- VRe₇ intermetallic (#123): HSE12 computed band-gap energy 0.00 eV
- copper gallium telluride CuGaTe₂ (#140): PET-MAD-S 1.6 (machine-learned potential) volume per atom 24.1 Å^3/atom
- wurtzite-stannite Ag₂HgSnSe₄, +3% [010] uniaxial strain: r²SCAN cell parameter a 8.356 Å, b 7.724 Å, lattice parameter c 7.045 Å, density 6.215 g/cm3, nearest-neighbor distance averaged over all atoms 2.596 Å, minimum distance from Ag to its nearest neighbors 2.641 Å; vs observed: Ag2HgSnSe4 (Pmn21): a = 8.461, b = 7.34, c = 6.99 Å (diffraction, on the paper's own axes); unstrained Ag2HgSnSe4 (orthorhombic, Pmn21): density = 6.523 g/cm³ (calculated from X-ray data)
- ordered Ge₀.₅Si₃.₅C (#44): rMS-RPBEl volume per atom 15.9 Å^3/atom
- RhAgCu5Al (Pmm2): SevenNet-l3i5 (machine-learned potential) VRH shear modulus G 38.25 GPa, Young's modulus E in the Hill approximation 105.6 GPa, isotropic Poisson ratio (VRH) 0.380, isotropic aggregate V_P 4.768 km s⁻¹, speed of sound (shear waves, polycrystal) 2.098 km s⁻¹, Debye temperature derived from elastic moduli 297.8 K
- SrFeRhAs2 (F222), I-4m2 order: HISS D(E) averaged from about 0.4 eV below to about 0.4 eV above E_F 0.274 states/eV per atom
- indium gold antimonide In₄AuSb₅ (#166): PET-MAD-S 1.6 (machine-learned potential) volume per atom 27.3 Å^3/atom
- ordered Sn₀.₅Ge₀.₅ (#216): r²SCAN D(E) averaged from about 0.2 eV below to about 0.2 eV above E_F 0.015 states/eV per atom, ΔE relative to Amm2 -250.9 meV per atom